Simulation summary

compound & symmetry & case & method & remark & result & experiment \\
\hline
IrInGa2 & P42/mnm & - & DFT (r2SCAN) & - & net magnetization 0.0 Bohr magnetons per atom & - \\
CaPtP & P63/mmc & - & DFT (r2SCAN) & - & mean atomic volume 20 Å^3/atom & - \\
TlAgS & Pnma & - & r²SCAN+rVV10 & - & net magnetization 0.0 Bohr magnetons per atom & - \\
Ag2PbBr4 & Cmmm & - & DFT (r2SCAN) & - & static dielectric constant κ 17 & - \\
TcSiP & Cm & - & DFT (r2SCAN) & - & E_f -0.5 eV/atom & - \\
HfZrCu & I4mm & - & DFT (r2SCAN) & - & mean atomic volume 19 Å^3/atom & - \\
NiSbAs & Cc & - & DFT (r2SCAN) & - & density 6.92 g/cm^3; formation energy ΔE_cp relative to the most competing phases 142 meV/atom; E_coh per atom 3.45 eV/atom & - \\
Na2Sb(AsF6)F6 & R-3 & - & a symmetry test for piezoelectricity & - & maximum energy harvesting figure of merit e31,f²/ε 0.0 GPa; d_h 0.0 pC/N; maximum shear piezoelectric coefficient 0.0 pC/N; max. thickness-shear k² 0.0 % & - \\
MgGe(PO4)2 & C2/m & temperature: 300 & DFT (r2SCAN) & - & lattice thermal conductivity along the most conductive direction at 300 K (BTE, r2SCAN) 14.03 W m⁻¹ K⁻¹; lattice thermal conductivity along the least conductive direction at 300 K (r2SCAN) 5.02 W m⁻¹ K⁻¹; ratio of the largest to the smallest principal lattice thermal conductivity at 300 K calculated with r2SCAN 2.8; Tr(κ_L)/3 of the isotopically pure material at 300 K (BTE, r2SCAN functional) 10.36 W m⁻¹ K⁻¹; ⟨Γ/ω⟩ (phonon BTE, r2SCAN, 300 K) 1.6 %; κ-weighted median phonon MFP (r2SCAN, BTE, 300 K) 31.6 nm & - \\
Li2PtP2 & P4/mbm & - & DFT (r2SCAN) & - & formation energy ΔE_cp relative to the most competing phases -4 meV/atom; N(E_F) 0.26 per eV per atom & - \\
Li2BaS2 & I4/mmm & - & an independent-particle absorption spectrum (r²SCAN+rVV10, shifted to HSE06's gap) & - & double refraction for 589 nm light 0.012; refractive index n (λ = 589 nm) 2.23; calculated blueshift of the optical absorption onset from the electronic band gap 0.33 eV & - \\
ThIrSn & P-62m & - & phonons alone in r²SCAN, at 300 K & - & mean free path of conduction electrons at 300 K with the r2SCAN meta-GGA 11.7 nm & - \\
CaZnBr4 & I41/a & - & r²SCAN+rVV10 & - & density 4.28 g/cm^3; formation energy ΔE_cp relative to the most competing phases 33 meV/atom; E_coh per atom 3.26 eV/atom & - \\
LiSrBr3 & Cmcm & - & r²SCAN+rVV10 & - & net magnetization 0.0 Bohr magnetons per atom & - \\
wolframite-type ScNbO4 & P2/c & - & r²SCAN, of the electrons alone, at long wavelengths & - & refraction index 2.232; Δn 0.127 & - \\
defect chalcopyrite HgAl2Se4 & - & - & hybrid DFT (HSE06) & - & calculated VBM–CBM gap 2.4 eV & - \\
MgPtH & P4/mmm & - & DFT (r2SCAN) & - & ρ(300 K) 6 μΩ-cm & - \\
TiTaRu2 & Fm-3m & - & linear response in PBEsol & - & λ_e-ph 0.83 & - \\
HfAs & P63/mmc & - & DFT (PBEsol) & - & 300 K nanowire resistivity for a square cross section 8 nm on a side 34.9 μΩ-cm & - \\
NaLi2NbSe4 & C2 & - & r²SCAN+rVV10 & - & mean atomic volume 22 Å^3/atom & - \\
KNaTe & Pnma & - & r²SCAN+rVV10 & - & mean atomic volume 33 Å^3/atom & volume 33.78 Å³/atom (diffraction) \\
Zr6RuPbSe & P-6 & - & r²SCAN with the coupling to phonons & - & r2SCAN Sommerfeld coefficient 26.64 mJ/(mol K²) & - \\
YTh3C2 & R3m & wavelength: 633, thickness: 10 & PBEsol, for the best-conducting or the mean polarisation & above a zero of ε1 at 2.63 eV that is too damped to count & lowest plasmon energy for the most conductive or the average polarisation 13.68 eV & - \\
CaPb3Sn & Cmmm & - & DFT (r2SCAN) & - & E_f -0.3 eV/atom & - \\
TaNbCl8 & C2 & - & hybrid DFT (HSE06) & - & calculated direct gap E_g^dir 2.11 eV & - \\
Sc2TcCu & Fm-3m & - & DFT (r2SCAN) & - & net magnetization 0.0 Bohr magnetons per atom & - \\
Y2Cu2In & P4/mbm & - & a learned potential, Reuss's bound at 300 K, on a structure that the potential relaxed and DFT didn't & - & Reuss-averaged bulk modulus B_R at 300 K (ML potential) 75.2 GPa & - \\
beta-TeO3 & - & - & DFT (r2SCAN) & - & frequency of the highest optical mode at q = 0 neglecting LO–TO splitting 847 cm^-1; frequency of the most intense Raman mode in the 120–400 cm⁻¹ range 334 cm^-1; absolute Raman efficiency of the dominant line in the 120–400 cm⁻¹ window 1212.9 10⁻⁹ per cm and steradian; total Raman scattering efficiency in the 120–400 cm⁻¹ range (excluding LO modes) 1242.7 10⁻⁹ per cm and steradian; Raman area ratio A_peak/A_total (strongest peak within 120–400 cm⁻¹ over full spectrum) 96 % & - \\
POBr9 & P21/m & - & r²SCAN+D4 & - & calculated Kane parameter E_p for the transition across the lowest direct bandgap 0.01 eV & - \\
Li3Pd2 & R-3m & - & DFT (PBEsol) & - & density 5.39 g/cm^3; N(E_F) 0.31 per eV per atom & - \\
ZrNi2Si2 & I4/mmm & - & DFT (r2SCAN) & - & bulk modulus K 184 GPa & - \\
LuPaO4 & P4/mmm & - & HSE06 with spin-orbit coupling & - & offset of the smallest direct gap above the band gap from the HSE06 hybrid functional with spin-orbit interaction 0.25 eV & - \\